Calculated properties

We ran r²SCAN+rVV10, against HSE06's band edges on a Be substitutional on In in defect chalcopyrite HgIn2Te4 and found that its defect's donor level, below the conduction-band bottom is 1.19 eV, its defect's acceptor level, above the valence-band top is 0.12 eV and its defect's deepest level, from the nearer band edge is 0.12 eV.
When a Cl interstitial in ordered CuAlTe0.5S1.5 [C2] is calculated with r²SCAN, against HSE06's band edges, the defect's donor level, below the conduction-band bottom is 2.01 eV, the defect's acceptor level, above the valence-band top is 0.96 eV and the defect's deepest level, from the nearer band edge is 0.96 eV.
When a (122) slab of Co6 Fe1 Mn1 [Amm2] is calculated with r2SCAN, the surface energy is 2.43 J/m².
When Ir2Al3 [I4/mmm] is calculated with r2SCAN (remark: the magnetic order is undecided), the magnetic moment is 0.15 μB per atom.
When Ca7 O48 Pt24 Sn1 [Cmmm] is calculated with r2SCAN, the bulk modulus is 206 GPa.
We ran r2SCAN on Co8 Fe4 Ga3 Ge1 [R-3m] and found that its largest atomic moment is 2.99 μB, its magnetisation is 1.35 T, its size of the spin polarisation at Fermi level is 40 % and its lead of parallel spins over the best other order is 92 meV per magnetic atom.
We ran the study of adsorption in HSE06+D4 (starting from r²SCAN's structures) on a (102) slab of As2 Cu1 Y1 [P4/nmm] and found that its adsorption energy of H by HSE06+D4 is -0.34 eV.
When interstitial H in Ti3MoGa2 [Cmmm] is calculated with r2SCAN, the binding energy of one added H atom is 0.39 eV, the volume that one added H atom takes up is 2.4 Å³ and the change of the cell's net moment with one H atom added is 0.00 μB.
When Na2 S3 Zn2 [P21/c] is calculated with r²SCAN+rVV10, the volume is 21.0 Å³ per atom.
When Hf2 O7 Sm2 [Fd-3m] is calculated with r2SCAN, the depth of the self-trapped hole's level is 1.76 eV and the hole self-trapping energy is 0.576 eV.
We ran HSE06 on Nd2SiS5 [P21/c] and found that its formation energy is -1.75 eV per atom.
When pyrochlore Er2Sn2O7 is calculated with HSE06 (remark: 4f levels left out), the calculated least direct gap is 4.57 eV.
We ran r²SCAN, against HSE06's band edges on N on S's site in ZnBeS2 [R3m] and found that its defect's acceptor level, above the valence-band top is 0.46 eV and its defect's deepest level, from the nearer band edge is 0.46 eV.
We ran r²SCAN+U on B1 O4 V1 [I-4] and found that its bulk modulus is 21 GPa.
We ran r²SCAN+D4 on Bi1 Se2 [C2/m] and found that its barrier to sliding is 2.42 meV/Å² and its barrier to sliding, at the harder gap if there are two is 2.42 meV/Å².
We ran PBEsol on O4 S5 U5 [I4/mmm] and found that its formation energy is -2.20 eV per atom.
When Ge1 Te4 Zr1 [Cmc21] is calculated with r²SCAN+D4, the exfoliation energy is 18.2 meV/Å² and the exfoliation energy without the dispersion term is 6.56 meV/Å².
We ran HSE06 on O3-KCrO2 and found that its calculated least direct gap is 4.92 eV.
We ran r²SCAN+rVV10 on Cs1 Hf2 I9 [P2/c] and found that its magnetic moment is 0.00 μB per atom.
When In5SnSb3Te [P1] is calculated with HSE06+D3, the calculated band gap is 0.53 eV.
We ran r2SCAN on the (10-11) surface of DyMg2Cu9 [P63/mmc] and found that its surface energy is 1.49 J/m².
When a (110) slab of cubic LaAlO3 [Pm-3m] is calculated with r2SCAN (remark: may be polar), the surface energy is 4.56 J/m².
We ran r2SCAN on Ag2 Cu1 S4 Sb1 [I-42m] and found that its energy of the cheapest swap of two unlike atoms is -0.02 eV.
We ran r2SCAN on a (01-12) slab of Sb1 Sc5 Te4 [R-3m] (remark: on (01−12), with the saddle 0.10 eV below the gas) and found that its barrier to splitting gaseous NH3 in r2SCAN is 0.00 eV.
When a (100) slab of half-Heusler TiNiSb is calculated with r2SCAN, the surface energy is 1.37 J/m².
We ran r2SCAN on Al8 Sn1 [I4/mmm] and found that its density is 3.60 g/cm³, its energy above competing phases is 109 meV/atom, its cohesive energy is 3.45 eV/atom and its states at Fermi level is 0.40 per eV per atom.
When Ti12ON2 [P312] is calculated with r2SCAN, the volume is 14.5 Å³ per atom.
When Bi2 O4 Zn1 [P4/ncc] is calculated with r2SCAN, the density is 8.30 g/cm³, the energy above competing phases is 67 meV/atom and the cohesive energy is 3.80 eV/atom.
When Ge1 Na2 O6 Te1 [R3] is calculated with HSE06, the volume is 12.1 Å³ per atom. In the lab, Ge1 Na2 O6 Te1 (P-31c) shows a volume of 11.96 Å³/atom (diffraction).
When L21 Pd2ZrSn is calculated with r2SCAN, the calculated band gap is 0.00 eV.
When wolframite InTaO4 [P2/c] is calculated with G0W0@r²SCAN, the calculated band gap by G0W0 is 5.74 eV.
When ordered Mg0.4Zn0.6Se0.2S0.8 [I-4m2] is calculated with r2SCAN, the volume is 21.4 Å³ per atom.